Simulation summary

Task: estimate the LDA result for trigonal InAl2(11-20) surface [No. 164] (film thickness 6.0 Å) (remark: doubtful).
Answer: density of states N(E) averaged over approximately EF ± 0.2 eV 0.509 states/eV per atom

Q: What does r2SCAN give for BaTiN2 [P4/nmm]?
A: The unit-cell parameter a is 3.985 Å and the unit-cell parameter c is 8.041 Å.

Task: estimate the PBEsol result for a substitutional molybdenum impurity at the nickel site in tetragonal HfNi2Si2 [No. 139] (1 of 10 replaced).
Answer: density of states N(E) averaged over approximately EF ± 0.4 eV 0.555 states/eV per atom

Q: What does r2SCAN give for the neutral tin vacancy in hexagonal HfRhSn [No. 190] (cell size N_atoms = 36)?
A: The average outward breathing displacement of the defect's nearest neighbours is -0.110 Å and the largest host-atom relaxation distance is 0.190 Å.

Task: estimate the PBEsol result for the neutral strontium vacancy (12-fold site) in rhombohedral BaSr8As6 [No. 148] (30-atom simulation cell, with respect to the elemental phases).
Answer: defect formation energy 2.73 eV

Q: What does HSE06 give for tetragonal Pt5PbP [No. 123]?
A: The calculated band gap is 0.00 eV.

Task: estimate the HSEsol result for a substitutional bismuth impurity at the aluminum site in gamma′-Cu3Al (1 of 8 replaced).
Answer: density of states N(E) averaged over approximately EF ± 0.4 eV 0.246 states/eV per atom

Measurements on undoped Li2O (Fm-3m) find an optical gap of 6.6 eV (optical absorption).
Task: estimate the r2SCAN result for P substituting for Li in Li2O [Fm-3m] (1 in 32).
Answer: calculated widest gap in the density of states around EF 2.033 eV and calculated gap between the highest occupied and lowest unoccupied levels 2.033 eV